Simulation summary

Calculations on TiMoN2 in P-6m2, hexagonal with PET-OMat-S (machine-learned potential) (remark: without LO-TO splitting) yield a highest optical phonon frequency at Γ of 623 cm-1.

Calculations on ordered In0.5Al0.5P0.5As0.5 in P3m1, trigonal (+1.5% biaxial strain in the (0001) plane) with GW (G0W0@PBEsol) yield a theoretical band gap Eg of 1.8 eV.

Calculations on Ba2NBr in R-3m with GGA-PBEsol yield a V/N of 28 A^3/atom.

Calculations on 2H-SiC (+1.5% shear strain between [0001] and [11-20]) with GGA-PBE yield a hole effective mass mh* harmonically averaged over directions of 0.697 m_0, an E_strain of 1.117 meV atom⁻¹ and a σ_shear of 2.272 GPa. Measurements on SiC (6H, P63mc) find a hole mass of 1 m_e (p-type, Hall measurements).

With r²SCAN, we obtain for rock salt YS an electron-phonon mass enhancement parameter λ of 0.742 and an electronic mean free path at T = 300 K of 4.027 nm.

With r2SCAN+D3(BJ)-ATM, we obtain for LaAuGa in P6_3/mmc, hexagonal a bulk modulus B of 82 GPa.

With r2SCAN+rVV10, we obtain for Föppl-structure LiO a V/N of 8 A^3/atom. Measurements on it find a volume of 8.47 Å³/atom (diffraction).

Calculations on MoSiAs in P4/nmm, tetragonal with PET-MAD-S 1.6 (machine-learned potential) (remark: without LO-TO splitting) yield a highest optical phonon frequency at Γ of 485 cm-1.

With GGA-PBE, we obtain for ordered Sc0.5In0.5N in R3m, rhombohedral (+1.6% biaxial strain in the (0001) plane) a V/N of 16 A^3/atom.

With LDA, we obtain for B3 AlSb a V/N of 28 A^3/atom. Experiment gives it a volume of 28.86 Å³/atom (diffraction).

With GGA-PBE, we obtain for TiV2CN2 in P-6m2 an E_form of -0.9 eV atom⁻¹.

With GGA-PBEsol, we obtain for Y3LuNi4Sb4 in P-43m an E_form of -0.9 eV atom⁻¹.

Calculations on 2H-AlN (+1.2% biaxial strain in the (0001) plane) with HSE yield a theoretical band gap Eg of 5.2 eV. Experimentally, unstrained AlN (2H, P63mc) has a band gap of 6.2 eV (direct).

Calculations on BaAlSi in P-6m2 (on the lattice of BaAlGe) with GGA-PBEsol yield a theoretical band gap Eg of 0.0 eV.

With GGA-PBEsol, we obtain for 2H-CuInO2 in P6_3/mmc, hexagonal (remark: without LO-TO splitting) a highest optical phonon frequency at Γ of 710 cm-1. When CuInO2 (3-layer polytype, R-3m) is measured, the highest zone-centre phonon is 678 cm⁻¹ (powder, Raman).

Calculations on TiSiC2 in P-4m2 with GGA-PBE yield a hole effective mass mh* harmonically averaged over directions of 1.214 m_0.

With GGA-PBE, we obtain for BaSb2O6 in P-31m, trigonal a V/N of 16 A^3/atom. As measured, BaSb2O6 (P-31m) has a volume of 15.59 Å³/atom (294 K, diffraction).

With PBE+D3, we obtain for rock salt LiI (-0.75% biaxial strain in the (001) plane) (remark: doubtful) an electron band mass of 0.52 m_0.

With PET-OMAD-S (machine-learned potential), we obtain for rhombohedral Al4C3 (at 20 GPa) an arithmetic mean of the Voigt and Reuss shear moduli of 117.8 GPa, an aggregate Young's modulus Y (VRH) of 303.0 GPa, a C11 of 406.1 GPa, a C12 of 214.0 GPa, a C13 of 102.4 GPa and a C33 of 473.8 GPa.

Calculations on ordered Mg0.5Zn0.5O in P3m1, trigonal (+3% uniaxial strain along [0001]) with LDA (remark: doubtful) yield a hole effective mass mh* harmonically averaged over directions of 0.770 m_0.

With GGA-PBEsol, we obtain for ordered In0.25Al0.75As in P-43m, cubic an arithmetic mean of the Voigt and Reuss shear moduli of 35.47 GPa, an aggregate Young's modulus Y (VRH) of 90.64 GPa, a C11 of 99.75 GPa, a C12 of 51.99 GPa and a C44 of 46.25 GPa.

With mBJ, we obtain for LiBSiO4 in I-4 (at 10 GPa) a theoretical min. direct gap of 10.00 eV.

Calculations on NbRuRhCu in P4mm (on the lattice of NbRuRhAl) with r²SCAN yield a mean density of states in a window of roughly ±0.2 eV centred on EF of 0.542 states/eV per atom, a mean carrier speed at the Fermi energy of 3.924 10⁵ m/s, an intraband plasma frequency ωp (isotropic average) of 4.275 eV, an in-plane Drude plasma frequency of 4.784 eV, a bare c-axis plasma frequency ωp,c of 3.010 eV and a mean ρ0 × λ over crystal directions of 14.03 10⁻¹⁶ Ω m².

Calculations on alpha-Ti (-2.4% biaxial strain in the (0001) plane) with PET-OMAD-S (machine-learned potential) (remark: without LO-TO splitting) yield a highest optical phonon frequency at Γ of 217 cm-1.

With GGA-PBEsol, we obtain for Cs2NiF6 in Fm-3m, cubic an arithmetic mean of the Voigt and Reuss shear moduli of 7.38 GPa, an aggregate Young's modulus Y (VRH) of 19.53 GPa, a C11 of 28.27 GPa, a C12 of 13.37 GPa and a C44 of 7.34 GPa.

With MACE-MPA-0 (machine-learned potential), we obtain for ZrTiC in R3m, rhombohedral an E_form of -0.6 eV atom⁻¹.

With GGA-PBEsol, we obtain for alpha-Sn (+3% biaxial strain in the (001) plane, other dimensions held) a softest optical mode frequency at q = 0 (negative if unstable) of 167.5 cm-1.

Calculations on CsAu3Te2 in P-3m1, trigonal with GGA-PBEsol (remark: without LO-TO splitting) yield a highest optical phonon frequency at Γ of 202 cm-1.

With GGA-PBEsol, we obtain for CuPt-type In0.5Al0.5P a softest optical mode frequency at q = 0 (negative if unstable) of 75.27 cm-1, a direction-averaged lattice contribution to the thermal conductivity at 300 K of 35.42 W/mK, a κL perpendicular to c at 300 K of 40.09 W/mK, a lattice thermal conductivity κL along c at 300 K of 26.08 W/mK and an average lattice thermal conductivity of the isotopically pure crystal at 300 K of 35.55 W/mK.

Calculations on ordered Ti0.5Zr0.5N in P-6m2, hexagonal with GGA-PBE (remark: doubtful) yield a mean carrier speed at the Fermi energy of 4.135 10⁵ m/s.

With GGA-PBE, we obtain for ordered Cs0.25Rb0.75Br in Pm-3m, cubic a V/N of 45 A^3/atom.

Calculations on VZrTi2N2 in Amm2 with PET-OMAD-S (machine-learned potential) yield an arithmetic mean of the Voigt and Reuss shear moduli of 128.9 GPa, an aggregate Young's modulus Y (VRH) of 320.5 GPa, a Poisson's ratio νH in the Hill approximation of 0.244, an aggregate compressional wave velocity VP of 8.026 km s⁻¹, a transverse wave speed cT in a polycrystalline solid of 4.672 km s⁻¹ and an elastic-constant Debye temperature TD of 665.5 K.